compound & symmetry & case & measured & theory & remark & result \\
\hline
Co$_5$Ni$_2$Cu & No. 156 & - & - & DFT-LDA & - & density of states within about 0.2 eV of the Fermi level 0.963 states/eV per atom; spin polarisation near the Fermi level -58.22 %; largest spin moment on one atom 1.571 μB \\
GaB$_5$N$_6$ & No. 189 & -1.6% biaxial strain in the (11-20) plane & - & rev-vdW-DF2 & - & volume 9.4 Å³ per atom \\
CuCrNI & R3m & - & - & r2SCAN+rVV10 & not the ground state & net moment 0.81 μB per atom \\
NiFe & Pmmn & -1% biaxial strain in the (001) plane & - & DFT (PBEsol) & - & longest distance from Fe to its first shell of neighbours 2.600 Å; strain normal to the (001) plane 0.925 % \\
In$_4$NPAs$_2$ & No. 82 & - & - & GFN1-xTB (tight binding) & without LO-TO splitting & top optical phonon 396 cm⁻¹ \\
AlGa$_3$As$_2$Sb$_2$ & No. 1 & P1 order with 46% unlike pairs & - & DFT (PBE) & - & energy relative to the Cm order -7.806 meV/atom \\
Si$_2$GeSn & No. 115 & -0.5% biaxial strain in the (110) plane & - & r2SCAN meta-GGA & - & volume 24.0 Å³ per atom \\
altaite (PbTe) & - & +1.6% biaxial strain in the (111) plane & - & PET-OMat-S (machine-learned potential) & - & energy relative to the unstrained cell 2.445 meV/atom; mean in-plane stress, positive in tension 0.672 GPa \\
MgZnO$_2$ & No. 156 & P3m1 order with 50% unlike pairs & - & MACE-MPA-0 (machine-learned potential) & - & volume 12.3 Å³ per atom \\
YTaO$_4$ & No. 115 & - & YTaO4 (C2/c): band gap 5.0 eV (transmittance) & DFT (PBEsol) & - & calculated smallest direct gap 2.754 eV \\
anti-Th3P4-type La$_4$Sb$_3$ & - & - & a = 9.649 Å (powder X-ray diffraction) & DFT (PBEsol) & - & lattice constant a 9.568 Å; density 6.984 g/cm³; mean distance to the nearest neighbour 3.192 Å \\
Hf$_5$CN$_4$ & No. 139 & - & - & DFT (PBEsol) & - & density of states within about 0.2 eV of the Fermi level 0.286 states/eV per atom \\
CuAuGe$_2$ & No. 31 & on the lattice of IrAuGe2 & - & DFT (PBE) & - & density of states within about 0.2 eV of the Fermi level 0.395 states/eV per atom \\
TiTaNbCo9 & Amm2 & - & - & TPSS & - & density of states within about 0.4 eV of the Fermi level 0.964 states/eV per atom; spin polarisation near the Fermi level -50.05 %; largest spin moment on one atom 0.867 μB \\
Sn2C3Si3 & P3m1 & - & - & DFT (PBEsol) & - & density 4.845 g/cm³; mean distance to the nearest neighbour 1.995 Å; lattice constant a 3.206 Å; lattice constant c 13.77 Å; mean distance from the C site to its 4 nearest neighbours 2.014 Å \\
Sr$_3$CdF$_8$ & No. 221 & - & - & DFT-LDA & - & calculated smallest direct gap 4.566 eV \\
AuInCl4 & C2/m & - & - & PBEsol+D3 & - & volume 23.0 Å³ per atom \\
GaAl$_5$N$_3$P$_3$ & No. 8 & +0.5% biaxial strain in the (001) plane & - & PBE0@PBE & - & calculated band gap 1.75 eV \\
SnGe$_4$Te$_5$ & No. 8 & +1.2% uniaxial strain along [100] & - & DFT (PBEsol) & - & longest distance from Te to its first shell of neighbours 3.241 Å; mean transverse strain -0.249 % \\
In$_3$AlO$_6$ & No. 146 & -1% biaxial strain in the (10-10) plane & - & DFT-LDA & doubtful & hole mass (harmonic mean over directions) 2.063 m_e \\
ZrWO$_5$ & No. 6 & +1% biaxial strain in the (001) plane & - & GLLB-SC & doubtful & mean electron mass 0.84 electron masses \\
Sr$_6$SnGeO$_2$ & No. 51 & Pmma order with 67% unlike pairs & - & DFT (PBEsol) & - & energy of formation -1.53 eV per atom \\
Ba$_2$NiWO$_6$ & No. 225 & - & ordered moment 2.3 μB (perovskite, for Ni, neutron diffraction) & DFT (PBEsol) & - & shear modulus (Hill average) 74.94 GPa; Young's modulus (Hill average) 192.3 GPa; elastic constant C11 228.9 GPa; elastic constant C12 107.2 GPa; elastic constant C44 86.13 GPa; largest spin moment on one atom 1.580 μB \\
SrPbZr$_2$O$_6$ & No. 25 & - & - & DFT (PBEsol) & - & lattice constant a 4.113 Å; lattice constant b 8.260 Å; lattice constant c 4.215 Å; density 6.648 g/cm³; mean distance to the nearest neighbour 2.145 Å \\
Sc$_5$FeSb$_3$ & No. 193 & - & - & MACE-MPA-0 (machine-learned potential) & without LO-TO splitting & top optical phonon 210 cm⁻¹ \\
LiBiO$_3$ & No. 167 & at 7.5 GPa & - & r2SCAN meta-GGA & - & lattice constant a 5.287 Å; lattice constant c 13.94 Å; density 7.795 g/cm³; mean distance to the nearest neighbour 1.896 Å; shortest distance from Li to its first shell of neighbours 1.852 Å; longest distance from Li to its first shell of neighbours 1.852 Å \\
Ti12BCSi4 & P-62m & - & - & PBE+rVV10L & - & density of states within about 0.4 eV of the Fermi level 0.619 states/eV per atom \\
Ga$_4$SnO$_8$ & No. 12 & +4.5% biaxial strain in the (100) plane & - & DFT (PBE) & - & calculated band gap 1.34 eV \\
LiYS2 & R-3m & - & - & r2SCAN meta-GGA & - & calculated band gap 2.25 eV \\
Hf$_2$SnGeO$_8$ & No. 65 & +1.5% biaxial strain in the (010) plane & - & r2SCAN meta-GGA & - & lattice constant a 6.728 Å; lattice constant b 6.675 Å; lattice constant c 6.340 Å; density 7.889 g/cm³; mean distance to the nearest neighbour 1.996 Å; shortest distance from Hf to its first shell of neighbours 2.079 Å \\
Ga$_3$PAsSb & No. 8 & - & - & PBE+D3(BJ) & - & energy of formation -0.25 eV per atom \\
ScGaN$_2$ & No. 123 & - & - & PET-OMat-S (machine-learned potential) & - & shear modulus (Hill average) 132.3 GPa; Young's modulus (Hill average) 322.5 GPa; elastic constant C11 406.9 GPa; elastic constant C12 51.78 GPa; elastic constant C13 122.2 GPa; elastic constant C33 312.8 GPa \\